ordered Sn₀.₂₅Ge₁.₇₅C in P3m1, [112̄0] axis strained uniaxially by +0.5% by r2SCAN (remark: without LO-TO splitting) => highest zone-center phonon 673 cm⁻¹
iron thiochromite in C2/m by PBEsol => lowest optical phonon at the zone centre (negative if imaginary) 121.2 cm⁻¹
ordered Ti₀.₂₅Hf₀.₇₅B in Pmm2 by optB86b-vdW => volume 12.3 Å³ per atom
Ga₂Ni₃Ge in P3̄m1 by PBEsol => calculated band gap 0.00 eV
AlAgZr₂ in Pmm2 by PBEsol => density of states within about 0.2 eV of the Fermi level 0.756 states/eV per atom, mean Fermi velocity 2.967 10⁵ m/s, Drude plasma energy (mean over directions) 3.765 eV, resistivity times mean free path, ρλ (mean over directions) 13.79 10⁻¹⁶ Ω m²
YPdSi2 in R-3m by PBEsol => formation energy -0.84 eV per atom
ordered CdSn₀.₅Ge₀.₅P₂ in I4̄, (100) plane strained biaxially by +2.4% by HSE06 => lattice constant c 11.50 Å, density 4.574 g/cm³, mean distance to the nearest neighbour 2.437 Å, shortest distance from Sn to its first shell of neighbours 2.529 Å, longest distance from Sn to its first shell of neighbours 2.539 Å, strain normal to the (100) plane -2.501 %
AlCuI₄ in I4̄ by PET-OMat-S+D3(BJ) (machine-learned potential) => shear modulus (Hill average) 9.42 GPa, Young's modulus (Hill average) 23.34 GPa, elastic constant C11 22.11 GPa, elastic constant C12 6.82 GPa, elastic constant C13 13.65 GPa, elastic constant C33 25.79 GPa
Ta2Co3Cu in R-3m, +6.75% shear strain between [0001] and [1-100] by CHGNet 0.3.0 (machine-learned potential) => lowest optical phonon at the zone centre (negative if imaginary) -74.96 cm⁻¹
AlIrMnTa in F4̄3m, [111] axis strained uniaxially by +1.5% by HSE06 (remark: without LO-TO splitting) => highest zone-center phonon 323 cm⁻¹
RuIrCuAl3 in P2/m by v2-sregTM => density of states within about 0.2 eV of the Fermi level 0.402 states/eV per atom
SnMnMg in P4/nmm by PBEsol+SOC => calculated band gap 0.00 eV
GaRbBr₆ in P1 by r2SCAN (remark: without LO-TO splitting) => highest zone-center phonon 279 cm⁻¹
ordered In₀.₄Ga₀.₆P₀.₄As₀.₆ in R3m by r2SCAN => formation energy -0.41 eV per atom
In₃Ti in I4/mmm by r2SCAN => lattice constant a 4.185 Å, lattice constant c 9.596 Å, density 7.751 g/cm³, mean distance to the nearest neighbour 2.959 Å
bismuth oxytelluride in I4/mmm, (001) plane strained biaxially by -0.8% by TM => volume 19.8 Å³ per atom
CuEuGe₃ in I4mm by MACE-MPA-0 (machine-learned potential) => bulk modulus 62 GPa
CoTi₂ in I4/mmm by LDA => density of states within about 0.2 eV of the Fermi level 0.908 states/eV per atom, mean Fermi velocity 2.667 10⁵ m/s, largest spin moment on one atom 0.000 μB
MgGeAs2 in I-42d by r2SCAN => density 4.154 g/cm³, mean distance to the nearest neighbour 2.482 Å, lattice constant a 5.962 Å, lattice constant c 11.10 Å, mean distance from As to its 4 nearest neighbours 2.527 Å
Mo₂VS₄ in C2/m by HSE06 (remark: not the ground state) => magnetic moment 0.43 μB per atom
Ru₂Si in I4/mmm, using the Pt₂Si cell parameters by rev-vdW-DF2 => density of states within about 0.2 eV of the Fermi level 1.274 states/eV per atom, mean Fermi velocity 4.469 10⁵ m/s
Sc₂S₂Se in Immm by rev-vdW-DF2 => bulk modulus 58 GPa
In₄Pd₃Ir in P4/mmm by r2SCAN => volume 17.2 Å³ per atom
HfGe2 in Fddd by r2SCAN+SOC => calculated band gap 0.00 eV; vs experiment: HfGe2 (Cmcm): band gap 0 eV (a metal, no gap)
SnSrN in P4/nmm by PET-OMAD-S (machine-learned potential) => lowest optical phonon at the zone centre (negative if imaginary) 78.06 cm⁻¹
Sc6TaNbO2 in Fm-3m by r2SCAN (remark: without LO-TO splitting) => highest zone-center phonon 407 cm⁻¹
ordered MgSe₀.₅Te₀.₅ in R3̄m by PBEsol => volume 22.9 Å³ per atom
SnRh₂Mn in I4/mmm by PBEsol+SOC => magnetic moment 0.00 μB per atom; vs experiment: SnRh2Mn (L2_1, Fm-3m): saturation moment per atom 0.775 μB
InMnNO in Pmc2₁ by PBEsol (remark: not the ground state) => magnetic moment 1.20 μB per atom
K₄H₂ClBr in P2/m, (001) plane strained biaxially by -3% by WC => calculated band gap 3.50 eV
rhombohedral lanthanum iron oxide, at 5 gigapascals by PBEsol (remark: doubtful) => volume 10.8 Å³ per atom; vs experiment: LaFeO3 (Pnma) at ambient pressure: volume 12.10 Å³/atom (50 K, diffraction)
Mg4ZnCdO6 in C2/m by HSE06 => formation energy -2.23 eV per atom